Simulation summary

crystal & space group & theory & remark & result & experimental value \\
\hline
SrRh2SiAs & I4mm & r2SCAN & - & plasma frequency ωp 3.40 eV; RMS Fermi velocity 3.88 ×10⁵ m/s; ρλ 17.7 ×10⁻¹⁶ Ω m²; lowest plasma frequency ωp 3.33 eV; maximum Drude plasma frequency 3.52 eV; product of resistivity and electron mean free path along the most favourable axis 17.1 ×10⁻¹⁶ Ω m² & - \\
C₁₂H₁₀CoKN₁₀ & C2/c, #15 & r2SCAN+rVV10 & - & elastic stiffness C46 0.2 GPa & - \\
Ho3InN & Pm-3m & r2SCAN & - & volume per atom 21.6 Å^3/atom & volume 21.59 Å³/atom (diffraction) \\
CuC₄N₁₀H₁₀Cl₂ & P1̄, #2 & r2SCAN+rVV10 & - & Curie-Weiss temperature θCW -0.75 K & - \\
CsCe2NiS5 & Immm & r2SCAN & - & plasma frequency ωp 0.37 eV; RMS Fermi velocity 0.39 ×10⁵ m/s; ρλ 155 ×10⁻¹⁶ Ω m²; lowest plasma frequency ωp 0.30 eV; maximum Drude plasma frequency 0.48 eV; product of resistivity and electron mean free path along the most favourable axis 96.7 ×10⁻¹⁶ Ω m² & - \\
Pb2Pa2S7 & Imm2 & r2SCAN & - & energy above the hull (EAH) 26 meV per atom; E_coh 4.89 eV atom⁻¹; ρ 7.16 g/cm3; formation energy per atom including spin-orbit coupling -1.307 eV atom⁻¹ & - \\
Ruddlesden–Popper SrPr₂Al₂O₇ & - & r2SCAN & 4f levels left out & energy above the hull (EAH) 0.0 meV per atom; ρ 6.25 g/cm3 & - \\
Ba6 Lu2 Mo3 O18 & R3̄m, #166 & r2SCAN & - & n(Mo 4d) per atom summed over filled states 3.4; occupied Mo 4d band centre relative to the VBM -4.20 eV; n(O 2p) per atom summed over filled states 5.0; occupied O 2p band centre relative to the VBM -2.12 eV & - \\
K2NaPbF6 & P21/c & r2SCAN & - & Pb-projected spin moment magnitude from a calculation with spin-orbit coupling 0.17 Bohr magnetons & - \\
H2 Ni2 Th1 & P6/mmm, #191 & r2SCAN & - & plasma frequency ωp 5.34 eV; RMS Fermi velocity 5.21 ×10⁵ m/s; ρλ 9.67 ×10⁻¹⁶ Ω m²; lowest plasma frequency ωp 4.76 eV; maximum Drude plasma frequency 6.35 eV; product of resistivity and electron mean free path along the most favourable axis 7.32 ×10⁻¹⁶ Ω m² & - \\
BaSrZrNbO6 & F-43m & r2SCAN & - & reflectance dip wavelength 670 nm; reflectivity at the dip 0.0 % & - \\
Tl3Dy3HfS8 & R-3m & r2SCAN+rVV10 & - & n(Tl 6s) per atom summed over filled states 1.9; occupied Tl 6s band centre relative to the VBM -4.45 eV; n(Tl 6p) per atom summed over filled states 0.9; n(Dy 5d) per atom summed over filled states 1.8; n(Hf 5d) per atom summed over filled states 2.5; n(S 3p) per atom summed over filled states 4.7 & - \\
Ag1 Cs2 Nb1 S4 & Fddd, #70 & r2SCAN+rVV10 shifted to the HSE06 gap & - & static refractive index n(0) 2.13; ion-clamped dielectric constant 4.55; index of refraction n for 589 nm light 2.26; static electronic birefringence 0.114; Δn at 589 nm 0.135; Abbe number Vd 11 & - \\
As2 Hg3 O8 & P2₁/c, #14 & r2SCAN shifted to the HSE06 gap & - & static refractive index n(0) 1.98; ion-clamped dielectric constant 3.90; index of refraction n for 589 nm light 2.04; static electronic birefringence 0.065; Δn at 589 nm 0.071; Abbe number Vd 20 & - \\
Al1 O6 Tb1 Te1 & P312, #149 & HSE06 & 4f levels left out & calculated direct band gap 5.76 eV; calculated energy gap including spin-orbit interaction 5.47 eV; calculated minimum vertical band gap in the presence of SOC 5.76 eV & - \\
Se2 V1 & P6₃/mmc, #194 & r2SCAN+rVV10 & - & ΔHf -0.85 eV atom⁻¹ & - \\
Cu1 H4 N1 Se4 W1 & P1, #1 & r2SCAN+rVV10 shifted to the HSE06 gap & - & static refractive index n(0) 2.67; ion-clamped dielectric constant 7.11; index of refraction n for 589 nm light 3.30; static electronic birefringence 0.197; Δn at 589 nm 0.323; direct absorption edge (α = 1 μm⁻¹) 2.21 eV & - \\
As1 F1 O4 Zr1 & C2/m, #12 & HSE06 & - & calculated VBM–CBM gap 6.50 eV & - \\
F9 Mn2 Tl3 V1 & P3̄m1, #164 & r2SCAN+U & - & n(Tl 6s) per atom summed over filled states 1.9; occupied Tl 6s band centre relative to the VBM -5.11 eV; n(Tl 6p) per atom summed over filled states 0.5; occupied Tl 6p band centre relative to the VBM -6.33 eV; n(Mn 3d) per atom summed over filled states 5.1; occupied Mn 3d band centre relative to the VBM -3.62 eV & - \\
P2 Pd7 Te1 & I4/mmm, #139 & r2SCAN & - & density of states at the Fermi level with spin-orbit coupling 0.55 per eV per atom & - \\
Cu1 Hf1 Mg1 Rh1 & F4̄3m, #216 & r2SCAN & - & reflectance dip wavelength 520 nm; reflectivity at the dip 34 % & - \\
Cu2 Hf1 & I4/mmm, #139 & r2SCAN & - & Im ε_inter at ħω = 0.5 eV 27; Im ε_inter at ħω = 0.75 eV 34; Im ε_inter at ħω = 1 eV 35; Im ε_inter at ħω = 1.25 eV 27; Im ε_inter at ħω = 1.5 eV 23; Im ε_inter at ħω = 2 eV 24 & - \\
Sc2Ni2Rh4P & I4/mmm & r2SCAN & - & avg. Bader charge (Sc) 1.65 e; avg. Bader charge (Ni) -0.19 e; avg. Bader charge (Rh) -0.73 e; avg. Bader charge (P) 0.00 e & - \\
ordered SrHf₀.₇₅Zr₀.₂₅O₃ & P1̄, #2 & r2SCAN & - & volume per atom 13.7 Å^3/atom & - \\